CsAg3S2 (C2/m): theory against experiment

Volume: measured: 24.09 Å³/atom (diffraction) | calculated: r2SCAN meta-GGA 24.45 Å³/atom; DFT (PBEsol) 23.13 Å³/atom; PBEsol+D3(BJ) 22.01 Å³/atom; r2SCAN+rVV10 23.7 Å³/atom; DFT (PBE) 25.16 Å³/atom; MACE-MPA-0 (machine-learned potential) 25.31 Å³/atom; PET-OMAD-S+D3(BJ) (machine-learned potential) 21.63 Å³/atom; PET-OMat-S (machine-learned potential) 25.1 Å³/atom